Simulation summary

* germanium (Ge) in Cmcm: Tersoff (force field) mean atomic volume 25.0 Å^3/atom; vs lab value: Ge (Fd-3m): volume 22.63 Å³/atom (298 K, diffraction)
* tellurium (Te) in Pm-3m: GGA-PBEsol mean atomic volume 31.3 Å^3/atom; vs lab value: Te (P3221): volume 33.77 Å³/atom (diffraction)
* Pt<sub>3</sub>Ge in C2/m, pressurized to 3 GPa: MACE-MPA-0 (machine-learned potential) mean atomic volume 15.3 Å^3/atom
* NbCd in Pmma, (001)-plane biaxial strain: +0.5%: r²SCAN mean atomic volume 19.2 Å^3/atom
* Ti<sub>3</sub>V<sub>2</sub>N<sub>5</sub> in R-3m, pressurized to 15 GPa: GGA-PBEsol mean atomic volume 8.6 Å^3/atom
* Zr<sub>2</sub>SnTiO<sub>8</sub> in I-42m: GGA-PBE mean atomic volume 11.4 Å^3/atom
* NaB in P6<sub>3</sub>/mmc: optB88-vdW mean atomic volume 14.9 Å^3/atom
* B<sub>8</sub>NAs<sub>4</sub>Sb<sub>3</sub> in P3m1: PET-OMat-S (machine-learned potential) mean atomic volume 14.8 Å^3/atom
* CdMnTe<sub>2</sub> in Cm: r²SCAN mean atomic volume 33.3 Å^3/atom
* PtNi<sub>2</sub>Al<sub>3</sub> in Fmm2: CHGNet 0.3.0 (machine-learned potential) mean atomic volume 13.7 Å^3/atom
* WHfO<sub>4</sub> in Cmmm, (001)-plane biaxial strain: +2.4%: GGA-PBE mean atomic volume 12.5 Å^3/atom
* IrCuAl in C2/m, at 4 GPa: r²SCAN mean atomic volume 13.0 Å^3/atom
* AuHgSn<sub>8</sub> in C222: GGA-PBE mean atomic volume 27.3 Å^3/atom
* palladium(II) selenide (PdSe) in P4<sub>2</sub>/m: GGA-PBE mean atomic volume 20.5 Å^3/atom; vs lab value: PdSe (P42/mbc): volume 19.50 Å³/atom (153 K, diffraction)
* PdNiGeSi in Pmn21: SevenNet-l3i5 (machine-learned potential) mean atomic volume 14.4 Å^3/atom
* B20 CoSi in P213: GGA-PBEsol mean atomic volume 10.6 Å^3/atom